r2SCAN gives Pd16C (Im-3m) (no spin) a volume of 14.5 Å3/atom. r2SCAN+D4 gives Ge2Sb2Se5 (P-3m1, No. 164) a volume of 25.0 Å3/atom. r2SCAN predicts that Hf18Cu24Si12B (Amm2, No. 38) (no spin) has a volume of 14.8 Å3/atom. r2SCAN+rVV10 predicts that HfZrAu2Ga2 (P-6m2, No. 187) has a volume of 18.1 Å3/atom. r2SCAN gives gasparite-(La) (lanthanum arsenate) a volume of 13.9 Å3/atom. HSE06 gives Hg7Zn24GeSe32 (Cm, No. 8) a volume of 24.7 Å3/atom. r2SCAN predicts that Ni3Ge2 (R-3m, No. 166) has a volume of 12.9 Å3/atom. r2SCAN gives SrPd4Pb2 (I4/mcm, No. 140) a volume of 21.3 Å3/atom. r2SCAN predicts that Ag3P2O7 (Imma, No. 74) has a volume of 14.2 Å3/atom. r2SCAN+rVV10 gives MnTa2Te6 (C2/m, No. 12) a volume of 26.7 Å3/atom. In the lab, LiIrIn2 (Fm-3m) shows a volume of 16.88 Å³/atom (diffraction). r2SCAN gives LiIrIn2 (Fm-3m, No. 225) a volume of 17.0 Å3/atom. r2SCAN+rVV10 predicts that CaHf15O31 (P1, No. 1) has a volume of 11.8 Å3/atom. r2SCAN predicts that Cd16ReSi15N32 (P1, No. 1) has a volume of 12.1 Å3/atom. r2SCAN+U predicts that cobalt dititanate (CoTi2O5) (Cmc21, No. 36) has a volume of 11.5 Å3/atom. r2SCAN+U gives Cu7ZnCr8O32 (P-1) a volume of 11.8 Å3/atom. r2SCAN+rVV10 gives In4Sb3Se (I-42m) a volume of 34.5 Å3/atom.